Calculated properties

We ran DFT (r2SCAN) on orthorhombic AlCsH$_{2}$ (Cmcm) and found that its electron effective mass m* is 0.29 m0.
Measurements on SnSe (Fm-3m) find a volume of 27.27 Å³/atom (diffraction). When rock-salt SnSe (Fm-3m) is calculated with HSE12s, the volume per atom is 27.0 Å^3/atom.
We ran EAM (force field) on orthorhombic Al$_{2}$Cu$_{2}$Pt$_{3}$Ag (Fmmm) (remark: doubtful: it relaxed to a cell whose proportions differ from the given one's by over 8%) and found that its bulk modulus K is 179 GPa.
When rhombohedral BiCd$_{2}$YO$_{6}$ (R3) is calculated with r2SCAN+rVV10, the volume per atom is 13.8 Å^3/atom.
We ran DFT (r2SCAN) on SrAuSF (P4/nmm) (remark: without LO-TO splitting) and found that its highest Γ-point phonon frequency is 310 1/cm.
We ran PET-OMat-S (machine-learned potential) on hexagonal Al$_{5}$Mn (P-62m) (+1.5% biaxial strain in the (0001) plane, other dimensions held) (remark: without LO-TO splitting) and found that its highest Γ-point phonon frequency is 397 1/cm.
When monoclinic Sr$_{6}$S$_{5}$ (C2/m) (on the lattice of Ca6S5) is calculated with HISS, the calculated band gap is 0.50 eV.
We ran hybrid DFT (HSE06) on tetragonal Zn$_{2}$AuTa$_{3}$ (P4/mmm) and found that its stiffness matrix element C33 is 241.2 GPa, its stiffness matrix element C44 is 130.3 GPa, its ν$_{H}$ is 0.297, its longitudinal sound velocity v$_{l}$ (polycrystalline) is 4.384 km s⁻¹, its transverse elastic wave velocity in the polycrystal is 2.355 km s⁻¹ and its θ$_{D}$ from the mean sound velocity is 308.2 K.
When tetragonal SnHf$_{2}$Sb$_{3}$ (P-4m2) is calculated with DFT (r2SCAN), the volume per atom is 23.8 Å^3/atom.
When orthorhombic GaPdNb (Fmm2) is calculated with HISS, the volume per atom is 15.3 Å^3/atom.
When Cu3AsS4 (I-42m) is measured, the band gap is 1.2 eV. When luzonite (Cu$_{3}$AsS$_{4}$) is calculated with hybrid DFT (HSE06) (remark: doubtful), the calculated minimum direct band gap is 1.253 eV.
We ran PET-MAD-S 1.6 (machine-learned potential) on MgScPtZn (F-43m) and found that its longitudinal sound velocity v$_{l}$ (polycrystalline) is 4.303 km s⁻¹, its transverse elastic wave velocity in the polycrystal is 2.220 km s⁻¹ and its θ$_{D}$ from the mean sound velocity is 288.5 K.